First-principles data

Y2BiO2 (yttrium bismuth oxide) (space group I4/mmm, tetragonal) (+1.5% equibiaxial strain in (001)) was studied in r2SCAN, where its energy difference ΔE with respect to the unstrained lattice equals 5.366 meV per atom and its average of the two in-plane principal stresses (tension taken as positive) equals 2.754 GPa.

Within LDA, Ge2SeTe (space group Cm, monoclinic) (-2% equibiaxial strain in (010)) is found to have a volume of 23.0 Å³ per atom.

Co3PtNiSi5 (cobalt platinum nickel silicide) (space group P4mm, tetragonal) was studied in PBEsol, where its density of states within about 0.2 eV of the Fermi energy equals 0.672 states/eV per atom, its electron spin polarization in an energy window around EF equals -42.47 % and its largest atomic spin magnetic moment equals 0.548 μB.

Within HSE03, rutile titania (+2.4% equibiaxial strain in (001)) is found to have a calculated band gap Eg of 3.12 eV. In the lab, unstrained TiO2 (rutile, P42/mnm) shows a band gap of 3.1 eV (bulk).

Mg2SnZn2O5 (space group R3m) was studied in MACE-MPA-0 (machine-learned potential), where its elastic stiffness c11 equals 87.85 GPa, its elastic stiffness c12 equals 142.9 GPa, its elastic stiffness c13 equals 50.65 GPa, its elastic stiffness c33 equals 197.2 GPa and its elastic stiffness c44 equals -146.3 GPa.

WMoS2Se2 (space group Pm, monoclinic) (+1.5% equibiaxial strain in (001)) was studied in GFN1-xTB (tight binding) (remark: doubtful: it relaxed to a cell whose proportions differ from the given one's by over 8%), where its volume equals 18.5 Å³ per atom.

GaSc3O6 (gallium scandium oxide) (space group R3, rhombohedral) (+0.5% equibiaxial strain in (0001)) was studied in HSE06, where its calculated band gap Eg equals 6.07 eV.

Within PBE+D3(BJ), BiSb3Se2Te4 (space group R3m, rhombohedral) is found to have a volume of 30.0 Å³ per atom.

In5Cl9 (indium chloride) (space group R-3c, rhombohedral) (under biaxial strain of +2.4% in the (0001) plane, other dimensions fixed) was studied in PBEsol, where its energy difference ΔE with respect to the unstrained lattice equals 2.700 meV per atom and its average of the two in-plane principal stresses (tension taken as positive) equals 0.731 GPa.

Within PBE+U, Cs2Fe2Ta4O13 (cesium iron tantalum oxide) (space group C2/m, monoclinic) is found to have an a-axis lattice constant of 17.33 Å, a lattice constant b of 3.966 Å, a c lattice constant of 9.597 Å and a conventional unit-cell parameter β of 102.1 degrees.

Ga4TeSe2S (space group P3m1) was studied in PBE+D3(BJ), where its volume equals 25.1 Å³ per atom.

Within MACE-MPA-0 (machine-learned potential), Mg2CdZnO4 (magnesium cadmium zinc oxide) (space group P4/mmm, tetragonal) is found to have a bulk modulus B of 146 GPa.

barium titanium oxide (BaTiO3) (space group Amm2, orthorhombic) (+1.5% axial strain along [001] at fixed cross-section) was studied in PBEsol, where its average nearest-neighbour interatomic distance equals 2.069 Å, its shortest center-to-vertex distance in the O coordination polyhedron equals 1.856 Å and its maximum first-shell O–neighbour separation r_max equals 1.990 Å.

Within r2SCAN+D4, CsKSe (cesium potassium selenide) (space group F-43m, cubic) is found to have a bulk modulus B of 15 GPa.

intermetallic TiMo6 (space group Fmmm, orthorhombic) (-1.6% equibiaxial strain in (010)) was studied in PBEsol, where its maximum first-shell Mo–neighbour separation r_max equals 2.737 Å and its strain perpendicular to the (010) plane equals 1.491 %.

Within revPBE+D3(BJ), SnSSe (space group P3m1, trigonal) is found to have a calculated band gap Eg of 0.40 eV. As measured, SnSSe (alloy, P-3m1) has a band gap of 1.59 eV (nanostructure, diffuse reflectance).